We ran GGA-PBEsol on HfInRhRu [No. 215] (biaxially strained by +3% in the (111) plane) and found that its mean atomic volume is 16.9 A^3/atom.
We ran r²SCAN on CaMgCo2Si2 [P-3m1] and found that its mean atomic volume is 16.1 A^3/atom.
When gallium(II) sulfide [No. 166] (biaxially strained by -2% in the (10-10) plane) is calculated with rev-vdW-DF2, the mean atomic volume is 21.1 A^3/atom. In the lab, unstrained GaS (P63/mmc) shows a volume of 21.57 Å³/atom (diffraction).
We ran PET-OMAD-S (machine-learned potential) on Hf<sub>3</sub>N<sub>6</sub>WZr<sub>2</sub> [No. 156] and found that its mean atomic volume is 11.2 A^3/atom.
We ran GGA-PBEsol on BiIrSe [No. 198] (under uniaxial strain of +1.6% in the [111] direction) and found that its mean atomic volume is 21.0 A^3/atom.
When β-CCuNS [No. 160] (biaxially strained by -3% in the (10-10) plane) is calculated with GGA-PBEsol, the mean atomic volume is 16.2 A^3/atom. As measured, unstrained CCuNS (Pbca) has a volume of 16.53 Å³/atom (diffraction).
We ran rev-vdW-DF2 on V2SSe3 [Pmn21] (+1.5% biaxial strain in the (001) plane) and found that its mean atomic volume is 19.6 A^3/atom.
We ran GGA-PBEsol on CuAg5 [Cmmm] (-1.5% biaxial strain in the (001) plane) and found that its mean atomic volume is 15.7 A^3/atom.
When AgK<sub>5</sub>O<sub>2</sub>Te [No. 123] is calculated with PET-MAD-S 1.6 (machine-learned potential), the mean atomic volume is 29.6 A^3/atom.
We ran r²SCAN on PtZr<sub>3</sub> [No. 63] and found that its mean atomic volume is 21.3 A^3/atom.
We ran GGA-PBEsol on HgMg<sub>2</sub>S<sub>2</sub>Se [No. 160] and found that its mean atomic volume is 24.6 A^3/atom.
We ran MACE-MPA-0 (machine-learned potential) on B<sub>4</sub>Fe<sub>2</sub>Mo [No. 71] (biaxially strained by +2% in the (001) plane) and found that its mean atomic volume is 8.4 A^3/atom. In experiments on unstrained B4Fe2Mo (Immm), the volume is 8.47 Å³/atom (diffraction).